ferroelectric LiNbO3 (R3c), -3% uniaxial strain along [1-100] by PBEsol → volume 10.4 Å³ per atom [measured: unstrained LiNbO3 (R3c): volume 10.62 Å³/atom (293 K, diffraction)]
ZrTi$_{3}$Si$_{4}$ (zirconium titanium silicide) (Pm), uniaxial strain ∥ [100]: -1.2% by PBEsol → volume 15.2 Å³ per atom
hcp La (P6$_{3}$/mmc) by AM05 → volume 35.1 Å³ per atom [measured: La (Fm-3m): volume 37.03 Å³/atom (diffraction)]
ZnP2O6 (Cc), -1% uniaxial strain along [010] by PET-OMat-S (machine-learned potential) → volume 14.0 Å³ per atom [measured: unstrained ZnP2O6 (Cc): volume 13.17 Å³/atom (293 K, diffraction)]
tetragonal Sr2HfRuO6 (I4/m) by PBE → volume 13.2 Å³ per atom
ReSSe (P6$_{3}$mc) by PBE+D3(BJ) → volume 17.9 Å³ per atom
MgZnO$_{2}$ (magnesium zinc oxide) (P3m1), +2% equibiaxial strain in (0001) by PBEsol → volume 12.0 Å³ per atom
LaAlTa$_{2}$O$_{8}$ (lanthanum aluminum tantalum oxide) (C2), +2% equibiaxial strain in (100) by MACE-MPA-0 (machine-learned potential) → volume 14.0 Å³ per atom
ZrMoN$_{2}$ (zirconium molybdenum nitride) (P-3m1) by PBE → volume 11.1 Å³ per atom
W$_{3}$MoSe$_{8}$ (tungsten molybdenum selenide) (P-6m2) by GFN1-xTB (tight binding) → volume 19.0 Å³ per atom
Sc$_{3}$InN$_{4}$ (scandium indium nitride) (Pmmm) by MACE-MPA-0 (machine-learned potential) → volume 11.8 Å³ per atom
Sc3In2N5 (R-3m), +1.2% biaxial strain in the (0001) plane by PET-OMAD-S (machine-learned potential) → volume 11.9 Å³ per atom
FeRuCo3Ni3 (P-4m2), +2% uniaxial strain along [100] by PBE → volume 11.5 Å³ per atom
PbZnTe$_{2}$ (lead zinc telluride) (P-6m2), under an applied pressure of 0.5 GPa by PBE+D3(BJ) → volume 35.1 Å³ per atom
SnGe (tin germanide) (P3m1) by PBEsol → volume 28.7 Å³ per atom
intermetallic NbAl (R-3m) by MACE-MPA-0 (machine-learned potential) → volume 17.6 Å³ per atom
intermetallic Ta$_{2}$W$_{2}$Mo (Fmm2) by MACE-MPA-0 (machine-learned potential) → volume 16.8 Å³ per atom
SnSi$_{2}$C$_{3}$ (Cm), +1.5% equibiaxial strain in (001) by PET-OMat-S (machine-learned potential) → volume 12.7 Å³ per atom
Mg2AsBr (R3m), at 2 GPa by revTPSS → volume 27.0 Å³ per atom
Ni$_{9}$Dy$_{4}$Ge$_{2}$Si$_{3}$ (R-3m) by PBE → volume 14.8 Å³ per atom
InScO$_{3}$ (indium scandium oxide) (P6$_{3}$/mmc) by PBEsol → volume 12.7 Å³ per atom
L12 Ir$_{3}$Ta by LDA → volume 14.3 Å³ per atom [measured: volume 14.70 Å³/atom (diffraction)]
SrNbO3 (P4/mbm) by PBEsol → volume 12.9 Å³ per atom [measured: SrNbO3 (Pnma): volume 13.07 Å³/atom (diffraction)]
TiO$_{2}$ (titanium oxide) (P3$_{1}$21) by PET-OMat-S (machine-learned potential) → volume 20.2 Å³ per atom [measured: TiO2 (P42/mnm): volume 10.41 Å³/atom (diffraction)]
NaCl-type InSb, uniaxial strain ∥ [111]: -0.5% by PET-MAD-S 1.6 (machine-learned potential) → volume 28.0 Å³ per atom [measured: unstrained InSb (F-43m): volume 33.98 Å³/atom (diffraction)]
tetragonal BaSrHf2O6 (P4/mmm, #123) by PBEsol → volume 14.1 Å³ per atom
CrOsO$_{6}$ (chromium osmium oxide) (P4/mbm), +1% equibiaxial strain in (001) by PBEsol → volume 12.1 Å³ per atom
AlCu (Pmmn), +3.6% biaxial strain in the (010) plane by r²SCAN → volume 13.4 Å³ per atom [measured: unstrained AlCu (C2/m): volume 14.03 Å³/atom (diffraction)]
Mo (Im-3m), under an applied pressure of 3 GPa by spline MEAM (force field) → volume 15.7 Å³ per atom [measured: Mo (Im-3m) at ambient pressure: volume 15.58 Å³/atom (diffraction)]
high cristobalite (SiO$_{2}$) by LDA → volume 16.9 Å³ per atom [measured: volume 15.04 Å³/atom (diffraction)]
Si4GeC2Sn (Cm) by PBEsol → volume 16.4 Å³ per atom
HfSiO$_{4}$ (Cmmm), uniaxial strain ∥ [001]: +0.75% by PBE → volume 10.4 Å³ per atom [measured: unstrained HfSiO4 (I41/amd): volume 10.73 Å³/atom (diffraction)]